First-principles data

Zr-Ti-Fe compound ZrTi₂Fe₃ (#123) | PBEsol+DMFT | largest lasting moment of a d shell in the paramagnet: 0.174 μB | largest instantaneous moment of a d shell: 1.670 μB | mass enhancement of the quasiparticles: 1.324
strontium tin telluride SrSn₂Te₃ (#12), (010) slab, d_slab = 6.8 Å | r2SCAN | surface energy: 0.58 J/m²
Ni4ZnAl3 (P4/mmm), (110) surface, 8.1 Å film | HSE12 | work function: 4.86 eV
chalcopyrite MgSiAs₂ (#122), Cu-for-Mg substitution (CuMg), sublattice concentration 1/16 | r2SCAN | substitution energy: 1.99 eV
ordered Ta₀.₇₅Nb₀.₂₅S₂ (#160) | r2SCAN+rVV10 (remark: doubtful: the cells may differ in a second way, such as a distortion that only some of them made, so their differences needn't come from the stated change) | density of states within about 0.4 eV of the Fermi level: 0.573 states/eV per atom
TaSn2S4Se2 (P-3m1), neutral Sn interstitial, 36-atom cell, from the pure elements | rVV10 | formation energy: 0.19 eV
Si₂N₂O (#36), H-for-O substitution (HO), sublattice concentration 1/12 | HSE06 | substitution energy: 6.91 eV
Hf-Ni-Zn compound HfNi₆Zn (#187) | WC (remark: doubtful: it includes the strain energy of another functional's geometry) | formation energy: -0.27 eV per atom
La-Pd-In compound LaPd₄In₂, (101) film, about 9 Å thick, orientation given in the ordered crystal's axes, with tin in place of the outermost indium | N12 | work function: 4.10 eV
Ca-Mg-Pt compound CaMg₂Pt (#62) | HISS | density of states within about 0.4 eV of the Fermi level: 0.398 states/eV per atom
IrCo (P-6m2), (11-20) surface, 5.3 Å film | r2SCAN | net magnetic moment: 1.35 μB per atom
ordered Mg₀.₂₅Zn₀.₇₅S (#215), As-for-S substitution (AsS), sublattice concentration 1/16 | LAK | theoretical widest gap near the Fermi level: 1.818 eV | theoretical gap between filled and empty levels: 0.970 eV [measured: Mg0.25Zn0.75S (alloy, P63mc): band gap = 3.95 eV (film, 300 K, optical transmission)]
In₃Ga₂P₄Sb(112̄0) surface (#160), d_slab = 4.1 Å | N12-SX | electron affinity: 3.33 eV
yttrium indium gallium oxide Y₄InGaO (#6) | GAM (remark: doubtful: it includes the strain energy of another functional's geometry) | formation energy: -0.87 eV per atom
Sr-Au-Bi compound SrAuBi (#216), (110) slab, d_slab = 10.0 Å | LDA | ionization potential: 2.94 eV
Mg-Co-Ga compound MgCo₄Ga₃ (#166) | r2SCAN | elastic constant C33: 351.7 GPa | elastic constant C44: 93.46 GPa | Poisson's ratio (Hill average): 0.252 | longitudinal speed of sound in a polycrystal: 6.200 km/s | transverse speed of sound in a polycrystal: 3.570 km/s | elastic Debye temperature: 518.8 K
α-FeSi₂, Co-for-Si substitution (CoSi), sublattice concentration 1/16 | r2SCAN | substitution energy: 0.70 eV
Sr3CoC3P2N (Pm) | HSE06 | energy of mixing from Sr3CoC3N3 and Sr3CoC3P3 in the P63/m structure: 7.857 meV/atom
SrGeTeO₆(112̄0) surface (#149), d_slab = 5.1 Å | LDA | ionization potential: 6.20 eV
GdCrO₄ zircon | PBEsol | density of states within about 0.4 eV of the Fermi level: 0.432 states/eV per atom | spin polarisation near the Fermi level: 87.71 % | largest spin moment on one atom: 6.891 μB [measured: ordered moment = 6.8 μB (for Gd, 2 K, neutron powder diffraction)]
TiAl3 (Fmmm) | r2SCAN | lattice constant a: 5.406 Å | lattice constant b: 5.407 Å | lattice constant c: 8.566 Å | density: 3.417 g/cm³ | mean distance to the nearest neighbour: 2.703 Å | mean distance from Ti to its 12 nearest neighbours: 2.815 Å [measured: TiAl3 (I4/mmm): density = 3.35 g/cm³]
ZrP₂O₆F₂, Cl-for-F substitution (ClF) in a sheet, sublattice concentration 1/6 | HISS | theoretical widest gap near the Fermi level: 7.140 eV | theoretical gap between filled and empty levels: 7.140 eV
RbCl₂F (#8) | PBEsol | lattice constant a: 8.349 Å | lattice constant b: 4.612 Å | lattice constant c: 6.714 Å
Ag₂Cd₃HgAl₂S₈ (#6) | r2SCAN | hole mass (harmonic mean over directions): 0.477 m_e | energy of mixing from AgCd2AlS4 and AgHg2AlS4 in the Ama2 structure: -2.135 meV/atom
AcZnAsO (P4/nmm), (101) surface, 3.8 Å film | r2SCAN | theoretical smallest direct gap: 1.791 eV
CsCl-type ScCo, Hf-for-Sc substitution (HfSc), sublattice concentration 1/16 | r2SCAN+rVV10 (remark: doubtful: the moment doesn't fit the electron count, so bands are partly filled on this k-mesh) | net spin moment of the cell: 4.111 μB | largest spin moment on one atom: 1.010 μB
Co5Se8 (F-43m), (001) surface, 4.8 Å film | HSE06 (remark: doubtful: it includes the strain energy of another functional's geometry) | surface energy: 0.62 J/m²
C11b Cr₂Al (#139), Nb-for-Al substitution (NbAl), sublattice concentration 1/9 | r2SCAN | substitution energy: 0.61 eV
ordered Hf₀.₂₅Zr₀.₇₅S₂ (#10), sheet, 2-layer slab | rVV10 | electron affinity: 5.42 eV
Sc-Zr-In compound ScZr₄In (#65), (010) slab, d_slab = 14.1 Å | LDA | theoretical band gap: 0.00 eV
Cd3Hg2S3Se2 (C2) | PBEsol | shear modulus (Hill average): 16.07 GPa | Young's modulus (Hill average): 44.08 GPa | Poisson's ratio (Hill average): 0.371 | longitudinal speed of sound in a polycrystal: 3.535 km/s | transverse speed of sound in a polycrystal: 1.601 km/s | elastic Debye temperature: 180.8 K
ZrTiSiGe(010) surface (#6), d_slab = 9.2 Å | PBEsol | surface energy: 1.84 J/m²